Simulation summary

- BaSrFe4O8 (#162), (10-10) facet, Fe2O3 termination above Fe2O3, from the bulk band edges: DFT-HSE06 CBM depth below vacuum 3.34 eV
- perovskite SmVO3, (001) facet, 2 O termination above O, from the bulk band edges: DFT-HSE06 (remark: 4f levels left out) CBM depth below vacuum 2.05 eV
- orthorhombic SiSe2, (110) facet, Se termination above Se and 2 Si, from the bulk band edges: r2SCAN+rVV10 CBM depth below vacuum 3.83 eV
- β-B2O3, (010) facet, O termination above B, from the bulk band edges: DFT-HSE06 CBM depth below vacuum -1.45 eV
- NbFeSb (F-43m), (111) surface, ending in Sb over Fe, from the bulk band edges: DFT-r2SCAN CBM depth below vacuum 4.18 eV
- BaAlF5 (P212121), (100) surface, ending in F over F, F and F, from the bulk band edges: DFT-HSE06 CBM depth below vacuum 0.54 eV
- MgB2O4 (#15), (40-1) facet, O termination above BO, from the bulk band edges: DFT-r2SCAN CBM depth below vacuum 0.15 eV
- ZrS (I41md), (101) surface, ending in half a plane of S over Zr, from the bulk band edges: DFT-HSE06 CBM depth below vacuum 3.37 eV
- BaLa2Cr2TiO9 (#65), (110) facet, BaO termination above CrO2, from the bulk band edges: r2SCAN+U CBM depth below vacuum 0.49 eV
- Pb5Zr2Ti3O15 (Pmm2), (100) surface, ending in Zr2Ti3O10 over Pb5O5, from the bulk band edges: DFT-r2SCAN CBM depth below vacuum 3.13 eV
- CuSeO4 (P21/m), (120) surface, ending in O over O, from the bulk band edges: DFT-r2SCAN CBM depth below vacuum 6.53 eV
- open-framework Si (Si24), (011) facet, Si termination above Si and Si, from the bulk band edges: DFT-r2SCAN CBM depth below vacuum 4.11 eV; vs measured: Si (diamond, Fd-3m): electron affinity 4.05 eV (300 K)
- Na2TiF6 (#150), (10-10) facet, F termination above F, from the bulk band edges: DFT-r2SCAN CBM depth below vacuum 4.38 eV
- AgSiTeO6 (C2/c), (110) surface, ending in Si over 2 O (out of TeO2), O, O, Te (out of TeO2) and Ag2O4, from the bulk band edges: DFT-HSE06 CBM depth below vacuum 5.10 eV
- Dy2Mo2O7 (#88), (100) facet, a half layer of O termination above a half layer of DyMo, a half layer of O and DyMoO3, from the bulk band edges: DFT-HSE06 (remark: 4f levels left out) CBM depth below vacuum 3.16 eV
- MgInAlF6 (P312), (11-20) surface, ending in F over F and F, from the bulk band edges: DFT-HSE06 CBM depth below vacuum 2.08 eV
- ordered Mg0.2Hg0.8S (#119), (001) facet, a half layer of Hg termination above S, Hg, S and Mg, from the bulk band edges: r2SCAN+rVV10 CBM depth below vacuum 5.28 eV
- CaTiF5 (#15), (11-2) facet, F termination above F and F, from the bulk band edges: DFT-HSE06 CBM depth below vacuum 2.77 eV
- Sr3SiO5 (#140), (100) facet, Sr termination above 2 O, from the bulk band edges: DFT-HSE06 (remark: The ionisation energy lies outside the usual range, so it may be wrong) CBM depth below vacuum -3.17 eV
- KNbS2 (#194), (10-10) facet, a half layer of KNb termination above S, from the bulk band edges: DFT-HSE06 CBM depth below vacuum 1.46 eV
- Mg6MnS8 (Fm-3m), (110) surface, ending in half a plane of S over half a plane of Mg, half a plane of S and Mg2MnS4, from the bulk band edges: DFT-r2SCAN CBM depth below vacuum 4.87 eV
- KNbF6 (#132), (001) facet, a half layer of K termination above 2 F, from the bulk band edges: DFT-HSE06 CBM depth below vacuum 2.43 eV
- BeP2 (#92), (001) facet, BeP termination above 2 P, from the bulk band edges: DFT-r2SCAN CBM depth below vacuum 3.95 eV
- Ca3Ti2O7 (#139), (100) facet, Ca3Ti2O7 termination above Ca3Ti2O7, from the bulk band edges: DFT-r2SCAN CBM depth below vacuum 2.83 eV
- MgZn2Se3 (#9), (101) facet, MgZn2Se3 termination above MgZn2Se3, from the bulk band edges: DFT-r2SCAN CBM depth below vacuum 3.77 eV
- monazite-type YPO4, (010) facet, a half layer of O termination above O, from the bulk band edges: DFT-r2SCAN CBM depth below vacuum 1.36 eV
- CaCrP2O7 (P-1), (100) surface, ending in O over O, from the bulk band edges: r2SCAN+U CBM depth below vacuum 3.52 eV
- In2O3 (#60), (100) facet, O termination above In, from the bulk band edges: DFT-HSE06 CBM depth below vacuum 4.48 eV; vs measured: In2O3 (Ia-3): electron affinity 4.5 eV
- ordered Hg0.75Cd0.25S (#121), (110) facet, HgCdS2 termination above Hg2S2, from the bulk band edges: DFT-HSE06 CBM depth below vacuum 5.37 eV
- Sb4Se3S3 (Pmc21), (001) surface, ending in S over Sb, from the bulk band edges: DFT-HSE06 CBM depth below vacuum 4.31 eV
- InSe (Pnnm), (110) surface, ending in Se over Se and In, from the bulk band edges: DFT-HSE06 CBM depth below vacuum 4.55 eV; vs measured: InSe (layered, R3m): electron affinity 4.45 eV (few layers)
- Sr4BiSbO (#107), (110) facet, a half layer of Sr termination above Sr2BiSbO, from the bulk band edges: r2SCAN+rVV10 CBM depth below vacuum 1.21 eV